First-principles data

Crystal; Symmetry; Case; lab value; Functional; Remark; Result
In2 Mg1 O4; I4/mmm; -; -; SevenNet-0 (machine-learned potential); -; formation energy from the elements -1.49 eV per atom
HfZr2Se6; Immm; -; -; DFT (PBE); doubtful; electronic density of states near the Fermi level (within about 0.2 eV) 0.367 states/eV per atom
ZrI4; P-43m; -2% biaxial strain in the (001) plane; -; DFT-LDA; doubtful; effective mass of electrons 1.72 mₑ
I1 Rb1 Se4; F-43m; -; -; DFT (PBEsol); -; electronic density of states near the Fermi level (within about 0.2 eV) 1.657 states/eV per atom
ordered Sn0.25Ge0.25Si0.5O2; P1; biaxially strained by +2.4% in the (001) plane; -; HSE06@PBE; -; calculated minimum vertical band gap 5.064 eV
ordered Ge2.5Sn0.5N4; Pm; (100) biaxial strain, ε∥ = +1%, ε⊥ = 0; -; DFT (PBE); -; "strain energy 2.958 meV/atom; average of the two in-plane principal stresses (tension taken as positive) 3.490 GPa"
W2MoO9; Cmmm; +0.75% uniaxial strain along [010]; -; DFT (PBE); -; "strain energy 0.794 meV/atom; axial stress under uniaxial loading (tensile positive) 2.498 GPa"
Cr3 Mo3 Si2; R32; -; -; r2SCAN meta-GGA; -; electronic density of states near the Fermi level (within about 0.2 eV) 0.588 states/eV per atom
hexagonal CdTe; -; -; CdTe (F-43m): highest zone-centre phonon 141 cm⁻¹ (Raman scattering); DFT-LDA; without LO-TO splitting; highest-frequency Γ mode without LO–TO splitting 154 cm⁻¹
LiInSe2; Pna21; -3% biaxial strain in the (010) plane; -; CHGNet 0.3.0 (machine-learned potential); -; "strain energy 3.243 meV/atom; average of the two in-plane principal stresses (tension taken as positive) -0.570 GPa"
alpha-Si3N4; -; -; formation enthalpy -828.9 kJ/mol, or -1.227 eV/atom (α); PBE+D4; doubtful: it includes the strain energy of another functional's geometry; formation energy from the elements -1.24 eV per atom
ordered Si0.5Ge0.5; R-3m; -; -; MACE-MPA-0 (machine-learned potential); -; volume 21.7 Å^3/atom
TaMoS4; P-6m2; -; -; r2SCAN+D3(BJ)-ATM; -; electronic density of states near the Fermi level (within about 0.2 eV) 0.372 states/eV per atom
WReO6; -; sheet; -; DFT (PBEsol); doubtful; electronic density of states near the Fermi level (within about 0.2 eV) 0.272 states/eV per atom
O4 Si1 Zn2; I-42m; -; O4 Si1 Zn2 (willemite, R-3): band gap 5.4 eV; SCAN; -; calculated minimum vertical band gap 3.809 eV
zinc-blende Sn0.5Ge0.5; -; under 4 GPa; -; optB88-vdW; without LO-TO splitting; highest-frequency Γ mode without LO–TO splitting 239 cm⁻¹
C1 Hf1 N1 Zr1; R3m; biaxially strained by +3% in the (0001) plane; -; DFT (PBEsol); -; "electronic density of states near the Fermi level (within about 0.2 eV) 0.247 states/eV per atom; mean carrier speed at the Fermi energy 8.220 10⁵ m/s; strain energy 34.51 meV/atom; average of the two in-plane principal stresses (tension taken as positive) 14.80 GPa"
Cu3 Li4 Nb1 O8; C2/m; -; -; HSEsol; -; highest spin magnetic moment among all atomic sites 0.991 μ_B
cubic CsSnBr3; -; under uniaxial strain of +1% in the [110] direction; -; PET-OMat-S (machine-learned potential); -; volume 41.2 Å^3/atom
Bi1 Li3 Se3; R3c; -; -; DFT-LDA; -; harmonic mean of the directional hole effective masses 0.700 mₑ
Ba2 O6 Sn1 Ti1; P4/mmm; biaxially strained by -3% in the (110) plane; -; rigid-ion Morse (force field); -; "strain energy 26.44 meV/atom; average of the two in-plane principal stresses (tension taken as positive) -10.99 GPa"
GeS2; P42/nmc; -; -; PBE+D3(BJ); -; calculated minimum vertical band gap 1.288 eV
Co1 O1 Pd1 Se1; R3m; +1.5% [0001] uniaxial strain, lateral dimensions fixed; -; r2SCAN meta-GGA; -; "electronic density of states near the Fermi level (within about 0.2 eV) 0.495 states/eV per atom; mean carrier speed at the Fermi energy 2.636 10⁵ m/s"
rhombohedral BiFeO3; R3c; -; volume 12.40 Å³/atom (10 K, diffraction); DFT (PBEsol); -; volume 12.1 Å^3/atom